Computed values

RbOs₂O₆ [Fd3̄m] (+1% equibiaxial strain in (001)) was studied in PBEsol, where its ρ equals 7.124 g cm⁻³, its mean nearest-neighbour (NN) spacing equals 2.044 Å, its minimum first-shell coordination distance d_min of Rb equals 3.120 Å, its longest Rb–neighbour distance in the first coordination sphere equals 3.176 Å and its strain perpendicular to the (001) plane equals -0.786 %.

rutile HfO2 [P42/mnm] was studied in WC (remark: doubtful: it includes the strain energy of another functional's geometry), where its relative energy vs. the P21/c polymorph equals 52.72 meV atom⁻¹.

Within PBEsol, ZrTiO₄ [Pmn2₁] (shear strain of +6.75% between the [100] and [010] directions) (remark: doubtful) is found to have a direction-averaged hole mass m_h (harmonic mean) of 4.661 m_e.

Within HSE06@PBE, an atomically thin sheet of PbPTe₃ is found to have an electron affinity (EA) of 3.78 eV.

Within PBE, TiVGeSi₃ [C2] (-2.4% uniaxial strain parallel to [100]) is found to have a lattice constant a of 4.644 Å, a b lattice parameter of 8.263 Å, a unit cell dimension c of 4.874 Å, a ρ of 5.158 g cm⁻³, a mean nearest-neighbour (NN) spacing of 2.523 Å and a minimum first-shell coordination distance d_min of Ti of 2.540 Å.

CaZn₂S₂Se [P3m1] was studied in PBEsol+D3(BJ), where its V/N equals 22.9 A^3/atom.

Within WC, ScNaF₄ [R3̄m] (+2.4% uniaxial strain parallel to [0001]) is found to have a calculated energy gap of 6.09 eV.

As measured, H4ScNF4 (Pnma) has a volume of 10.73 Å³/atom (93 K, diffraction). Within r2SCAN+D3(BJ), H₄ScNF₄ [I4/mcm] (remark: doubtful) is found to have a V/N of 9.9 A^3/atom.

Within MACE-MPA-0 (machine-learned potential), ZnSiS₃ [R3c] is found to have a V/N of 17.4 A^3/atom.

LiCaCuAl [F4̄3m] was studied in SevenNet-l3i5 (machine-learned potential), where its incompressibility equals 49 GPa.

Within PBEsol, Na₄SSe [P4/mmm] (+1% equibiaxial strain in (001)) (remark: without LO-TO splitting) is found to have a highest optical phonon frequency at Γ of 238 cm⁻¹.

Within PBE, Sb₈Se₃Te [P3m1] (same cell size and shape as Bi₈Se₃Te) (remark: doubtful) is found to have an electronic DOS in a window of about ±0.4 eV centered on the Fermi energy of 0.473 states/eV per atom.